Formula & Space group & Theory & Result & experimental value \\
\hline
tetragonal CrF$_{2}$ & P4$_{2}$/mnm, no. 136 & HSE06 & calculated least direct gap 3.91 eV; density 3.47 g/cm³; energy above competing phases 32 meV/atom & CrF2 (monoclinic, P21/c): density 3.79 g/cm³ \\
rhombohedral ordered BeTe$_{0.8}$Se$_{0.2}$ & R3m, no. 160 & HSE06 & calculated least direct gap 3.04 eV & - \\
monoclinic Ta$_{7}$AlO$_{19}$ & C2/m, no. 12 & HSE06 & calculated least direct gap 4.30 eV; density 7.35 g/cm³; energy above competing phases 12 meV/atom & - \\
triclinic Al$_{2}$Zn$_{5}$Mg$_{2}$O$_{14}$H$_{14}$Br$_{4}$Cl$_{2}$F$_{4}$ & P-1, no. 2 & r2SCAN+rVV10 & calculated least direct gap 2.23 eV & - \\
trigonal Pa$_{2}$AgNaN$_{4}$ & P-3m1, no. 164 & HSE06 & calculated least direct gap 3.08 eV; calculated band gap with spin-orbit coupling 2.70 eV; density 8.30 g/cm³; energy above competing phases 90 meV/atom & - \\
orthorhombic P & Cmc2$_{1}$, no. 36 & HSEsol & calculated least direct gap 2.35 eV; density 2.32 g/cm³; energy above competing phases 20 meV/atom & P (black phosphorus (orthorhombic), Cmce): band gap 0.33 eV (4.4 K, scanning tunneling spectroscopy); P (phase not stated): density 1.83 g/cm³ (293 K) \\
Na3Li3As2 & P21/m & HSE06 & calculated least direct gap 1.33 eV & - \\
monoclinic PbZnP$_{8}$ & P2$_{1}$/m, no. 11 & HSE06 & calculated least direct gap 0.59 eV & - \\